DFT results

[DFT (LDA)] D022 niobium trialuminide: DOS within ~0.2 eV of EF = 0.154 states/eV per atom, mean carrier speed at the Fermi energy = 2.984 10⁵ m/s
[DFT (r2SCAN)] La2Zr2O5Te2 [I4/mmm]: hole conductivity effective mass (directional harmonic mean) = 0.523 m_e
[hybrid DFT (HSE06)] B7P2Bi3Sb2 [R3m]: calculated energy gap = 0.75 eV
[DFT (PBEsol)] EuLa2O4I [P4/mmm]: Hill shear modulus = 30.60 GPa, E_Hill = 78.16 GPa, elastic stiffness coefficient c11 = 147.2 GPa, elastic stiffness coefficient c12 = 53.20 GPa, elastic stiffness coefficient c13 = 26.54 GPa, elastic stiffness coefficient c33 = 67.84 GPa
[DFT (PBEsol)] potassium nitrate-III, (10-10) in-plane biaxial strain of +1%: electron effective mass = 2.59 m_e
[hybrid DFT (HSE06)] PdCu2Al3 [P4/mmm]: volume per atom = 13.6 Å3/atom
[DFT (r2SCAN)] MoNiAl2 [P4/mmm]: E_f = -0.37 eV/atom
[DFT (PBEsol)] BaCdOSe [P63mc], +0.75% biaxial strain in the (0001) plane: volume per atom = 24.8 Å3/atom
[DFT (r2SCAN)] gallium scandium aluminum nitride Ga2Sc2AlN5 [R3m]: lowest q = 0 optical phonon frequency ν_opt (minus sign if imaginary) = 102.7 cm⁻¹, ⟨ε∞⟩ = 7.882, isotropically averaged refractive index n(λ → ∞) = 2.807
[rSCAN] magnesium zinc telluride MgZn3Te4 [P-43m], +3% (110) biaxial strain, out-of-plane dimension fixed: calculated energy gap = 1.48 eV; vs experimental value: unstrained MgZn3Te4 (alloy, F-43m): band gap = 2.4 eV (UV-vis-NIR transmittance)
[DFT (r2SCAN)] HfZrGe2As2 [P4mm]: E_f = -0.77 eV/atom
[DFT (LDA)] TaNb2Pd6Al3 intermetallic [Cmmm] (remark: doubtful: it includes the strain energy of another functional's geometry): excess enthalpy over a mechanical mixture of P4/mmm NbPd2Al and P4/mmm TaPd2Al = -0.715 meV/atom
[DFT (r2SCAN)] Ag2LiAsTe2Se2 [C2] (remark: doubtful: the gap is so narrow that the bands may be inverted): hole conductivity effective mass (directional harmonic mean) = 0.253 m_e
[DFT (r2SCAN)] Zr4AlSn intermetallic [I422]: cell length a = 6.898 Å, lattice constant c = 5.539 Å, calculated density = 6.434 g/cm3, mean nearest-neighbour distance = 2.883 Å
[HSE12] Ti4GaC2Se [P-6m2]: DOS within ~0.2 eV of EF = 0.169 states/eV per atom
[hybrid DFT (HSE06)] Co2Al2Si [P-3m1], -1% uniaxial strain along [0001] (remark: without LO-TO splitting): highest phonon wavenumber at q = 0 (without LO–TO splitting) = 405 cm⁻¹
[DFT (PBEsol)] Ti6HfAl [P-6m2], +0.5% biaxial strain in the (0001) plane (remark: without LO-TO splitting): highest phonon wavenumber at q = 0 (without LO–TO splitting) = 281 cm⁻¹
[mBEEF] CsSbCl6 (cesium hexachloroantimonate) [R-3], (0001) in-plane biaxial strain of +1.2%: volume per atom = 32.6 Å3/atom
[DFT (PBEsol)] Ga3BN4 [Cm]: volume per atom = 9.9 Å3/atom
[mBEEF] CsIF6 (cesium hexafluoroiodate(V)) [R-3m] (remark: doubtful): hole conductivity effective mass (directional harmonic mean) = 5.016 m_e
[Stillinger-Weber (force field)] Cd3ZnSTe3 [R3m]: volume per atom = 30.1 Å3/atom
[hybrid DFT (HSE06)] AlVO4 (aluminum vanadate) [F-43m]: E_f = -2.74 eV/atom
[DFT (r2SCAN)] Y2Co2RhSn [C2/m] (remark: doubtful: it relaxed to a cell whose proportions differ from the given one's by over 8%): incompressibility = 105 GPa
[DFT (LDA)] Ca2OTe [P4/nmm]: electron effective mass = 0.32 m_e
[DFT (PBEsol)] strontium zinc cadmium fluoride SrZnCdF6 [P312], (0001) in-plane biaxial strain of +1% (remark: without LO-TO splitting): highest phonon wavenumber at q = 0 (without LO–TO splitting) = 417 cm⁻¹
[hybrid DFT (HSE06)] lanthanum gallium silicide LaGa2Si2 [P-3m1]: lowest q = 0 optical phonon frequency ν_opt (minus sign if imaginary) = 89.20 cm⁻¹
[SCAN+rVV10] SnSTe [C2/m], -0.8% biaxial strain in the (100) plane: DOS within ~0.2 eV of EF = 0.179 states/eV per atom
[rVV10] HfPtSSe3 [P3m1], (0001) in-plane biaxial strain of +4.5%: calculated Eg (direct) = 0.551 eV
[MACE-MPA-0 (machine-learned potential)] Mg2Zn3S2Te3 [Imm2]: Debye temperature derived from elastic moduli = 231.9 K
[optB88-vdW] titanium zinc indium phosphide Ti4ZnInP2 [P-6m2]: DOS within ~0.2 eV of EF = 0.771 states/eV per atom
[GW (G0W0 from r²SCAN)] BaS (barium sulfide) [R3m]: calculated energy gap = 3.76 eV; vs experimental value: BaS (rock salt, Fm-3m): band gap = 3.8 eV
[DFT (r2SCAN)] HfZrSiP [R3m]: calculated density = 7.127 g/cm3, mean nearest-neighbour distance = 2.636 Å, cell length a = 3.722 Å, lattice constant c = 19.16 Å, average nearest-neighbor distance at the 6-coordinate Si site = 2.741 Å